{"compound": "Mg3ZnSe4", "space_group": "P-43m", "system": "H interstitial defect (H_i)", "method": "the study of a defect (r²SCAN+rVV10, against HSE06's band edges)", "E_f(defect) at EF = (EV + EC)/2 for the most favorable chemical potentials [eV]": 1.84}
{"compound": "MnHfW3O12", "space_group": "R-3", "method": "HSE06", "net spin moment [μB/atom]": 0.0}
{"compound": "Mg5RhPd5Pb", "space_group": "I-4m2", "system": "(116) surface", "method": "r2SCAN", "remark": "on (116), with the saddle 0.60 eV below the gas", "Ea(H2S(g) dissociative adsorption, r2SCAN) [eV]": 0.00}
{"compound": "Ag2Au7Al3O6", "space_group": "C2/m", "system": "(10-1) surface plane", "method": "r2SCAN", "γ_surf [J/m²]": 1.0}
{"compound": "KAcMnWO6", "space_group": "R3", "method": "r2SCAN", "net spin moment [μB/atom]": 0.0}
{"compound": "Ta2WC3", "space_group": "R-3m", "system": "(01-15) surface", "method": "r2SCAN", "vacuum work function [eV]": 3.8}
{"compound": "Co3Ir", "space_group": "P63/mmc", "method": "r2SCAN", "volume [A^3/atom]": 12}
{"compound": "Ti5Al3N3", "space_group": "P3m1", "method": "r²SCAN+rVV10", "volume [A^3/atom]": 13}
{"compound": "ScS (scandium monosulfide)", "space_group": "R3m", "method": "r2SCAN", "volume [A^3/atom]": 18, "observed": "ScS (Fm-3m): volume 17.23 Å³/atom (diffraction)"}
{"compound": "Co2Pd", "space_group": "I4/mmm", "method": "r2SCAN", "shear modulus [GPa]": 89, "modulus of elasticity [GPa]": 230}
{"compound": "Ba2Y2O5", "space_group": "Pnma", "method": "r2SCAN", "volume [A^3/atom]": 19}
{"compound": "Ir2SiS3", "space_group": "Pc", "system": "(010) surface plane", "method": "r²SCAN+rVV10", "γ_surf [J/m²]": 1.3}
{"compound": "Gd4VO4Se4", "space_group": "C2/m", "method": "r2SCAN", "heat of formation [eV per atom]": -2.8}
{"compound": "CdFe16Ge7O32", "space_group": "Cm", "method": "r²SCAN+U", "volume [A^3/atom]": 11}
{"compound": "Cu5C3N", "space_group": "P3m1", "method": "r²SCAN+rVV10", "net spin moment [μB/atom]": 0.0}
{"compound": "Mn4AlSi3N8", "space_group": "P1", "method": "r2SCAN", "bulk modulus K [GPa]": 186}
{"compound": "Sn2GeSi", "space_group": "I-42d", "method": "HSE06", "theoretical band gap [eV]": 0.6}
{"compound": "Zr10ON10", "space_group": "P1", "method": "r2SCAN", "heat of formation [eV per atom]": -2.0}
{"compound": "MgZnSi2P4", "space_group": "I-4", "method": "DD-RSH-CAM with spin-orbit coupling", "theoretical excess of the smallest direct bandgap over the fundamental bandgap at the DD-RSH-CAM level [eV]": 0.00}
{"compound": "Cs2Mg2PtTiSb2O12", "space_group": "P312", "method": "r2SCAN", "volumetric mass density [g/cm³]": 4.77, "formation energy with respect to competing phases [meV atom⁻¹]": 6, "cohesive energy of the solid [eV per atom]": 4.79}
{"compound": "YGaF6", "space_group": "R-3", "method": "r2SCAN", "shear modulus [GPa]": 23, "modulus of elasticity [GPa]": 42}
{"compound": "Ga16Al15Si2As31", "space_group": "R3m", "system": "(11-20) surface", "method": "r2SCAN", "γ_surf [J/m²]": 0.8}
{"compound": "HgBeTe2", "space_group": "I-42d", "method": "DD-r²SCANH with spin-orbit coupling", "offset of the lowest direct gap above the band gap computed with DD-r²SCANH [eV]": 0.00}
{"compound": "Pt10As3Te17", "space_group": "Cm", "method": "r2SCAN", "net spin moment [μB/atom]": 0.0}